Computed values

Crystal & Space group & System & Theory & Remark & Result & experimental value \\
\hline
Na$_3$Ba$_3$PBi$_2$ (10$\bar{1}$0) & P$\bar{6}$2m & 21.7-Å-thick slab & r2SCAN & - & E$_{surf}$ 0.61 J/m² & - \\
In$_7$N$_2$PAs$_4$ & Imm2 & - & HSE12 & - & calculated energy gap between occupied and unoccupied states 0.132 eV & - \\
Ti$_2$Ge & P6$_3$/mmc & - & PET-MAD-S 1.6 (machine-learned potential) & - & cell volume per atom 15.7 A^3/atom & - \\
Nb$_8$Pd (0 0 1) & Fmmm & 6.9-Å-thick slab & PBEsol & - & near-Fermi-level density of states (DOS, window half-width ≈ 0.2 eV) 1.300 states/eV per atom & - \\
Cd$_4$HgS$_4$Se & Cm & - & Stillinger-Weber (force field) & - & Hill shear modulus 35.52 GPa; Young's modulus (Voigt–Reuss–Hill average) 89.10 GPa; polycrystalline Poisson's ratio ν (Hill average) 0.254; polycrystalline longitudinal elastic wave velocity v$_l$ 4.389 km/s; transverse elastic wave velocity in the polycrystal 2.520 km/s; elastic Debye temperature θ$_D$ 283.3 K & - \\
Zr$_6$ZnSb$_2$ (10$\bar{1}$0) & P$\bar{6}$2m & 6.6-Å-thick slab & LDA & - & calculated electronic band gap 0.00 eV & - \\
SnGeSi$_2$O$_8$ & Pm & N-on-O substitution (site 2 of 8), dopant: N, 12.5% & WC & doubtful & calculated max. energy gap near E$_F$ 0.807 eV & - \\
Hf$_3$Ti$_2$C$_5$ (0 1 0) & Immm & 9.0-Å-thick slab & optB88-vdW & - & work function Φ 4.39 eV & - \\
TiO$_2$-II & - & Y-on-Ti substitution, 1/8 substitution & SCAN0 & doubtful: the moment doesn't fit the electron count, so bands are partly filled on this k-mesh & calculated max. energy gap near E$_F$ 3.583 eV; calculated energy gap between occupied and unoccupied states 0.000 eV; total spin moment per cell 0.500 μB; largest on-site spin moment 0.257 μB & TiO2 (Pbcn): band gap 3.18 eV (powder, nanostructure, valence-loss EELS and UV-VIS diffuse reflectance) \\
Ti$_4$AlSb (1 1 0) & C2/m & 6.8-Å-thick slab & r2SCAN & - & calculated electronic band gap 0.00 eV & - \\
Ta$_5$Al$_3$ & Fmmm & - & HSE03+SOC & - & near-Fermi-level density of states (DOS, window half-width ≈ 0.4 eV) 0.429 states/eV per atom & - \\
CuRh5Sc2B2 & P4/mbm, no. 127 & neutral antisite Cu on the Rh sublattice (4-fold site), relative to the pure elements, supercell of 40 atoms & PBEsol & - & defect formation enthalpy ΔH$_f$ 1.11 eV & - \\
Ru$_5$Pt (11$\bar{2}$0) & P$\bar{6}$m2 & 4.1-Å-thick slab & LDA & - & work function Φ 4.75 eV & - \\
CaMg$_2$S$_3$ & Immm & - & PET-OMat-S (machine-learned potential) & - & lowest zone-center optical phonon frequency (negative if imaginary) 132.2 cm^-1 & - \\
SrSnO3 & Imma & - & TPSSh & - & calculated max. energy gap near E$_F$ 2.912 eV; calculated energy gap between occupied and unoccupied states 2.912 eV & SrSnO3 (Pnma): band gap 4.16 eV \\
KTlCu$_2$Cl$_4$ (0 1 0) & I222 & 11.0-Å-thick slab & PBEsol & - & E$_{surf}$ 0.16 J/m² & - \\
Sc$_6$PAs$_5$ (0 1 0) & C2/m & 17.1-Å-thick slab & HISS & - & calculated electronic band gap 0.00 eV & - \\
Zr3Pd5 & P4/mmm & Au substituting for Pd (site 2 of 3), 1 in 20 & PBEsol & - & near-Fermi-level density of states (DOS, window half-width ≈ 0.4 eV) 0.605 states/eV per atom & - \\
HfCoSi (0 0 1) & Pnma & 10.5-Å-thick slab & r2SCAN & - & near-Fermi-level density of states (DOS, window half-width ≈ 0.2 eV) 0.809 states/eV per atom & - \\
Sn$_2$Se$_3$ (0 0 1) & Pnma & 14.3-Å-thick slab & PBEsol & - & E$_{vac}$ − E$_{CBM}$ 4.82 eV & - \\
Au$_2$Cu$_3$ & R$\bar{3}$m & neutral Au vacancy, cell size N$_{atoms}$ = 35 & r2SCAN & - & near-Fermi-level density of states (DOS, window half-width ≈ 0.4 eV) 0.272 states/eV per atom & - \\
Y6Cu6InGe2 & C2/m & - & PBEsol & - & near-Fermi-level density of states (DOS, window half-width ≈ 0.4 eV) 0.644 states/eV per atom; formation energy referenced to the Cmmm phases of Y$_2$Cu$_2$Ge and Y$_2$Cu$_2$In 3.307 meV atom⁻¹ & - \\
pilsenite (Bi$_4$Te$_3$) & - & - & PBEsol & - & lattice parameter along the a axis 4.441 angstrom; c-axis lattice parameter 41.47 angstrom; density 8.572 g/cm^3; average nearest-neighbour interatomic distance 3.094 angstrom; minimum interatomic distance 3.055 angstrom & a = 4.444 Å (powder XRD), density 8.45 g/cm³ (pilsenite) \\
MgAg$_2$SiSSe$_3$ (0 1 0) & Cm & 16.2-Å-thick slab & r2SCAN & - & E$_{vac}$ − E$_{CBM}$ 4.19 eV & - \\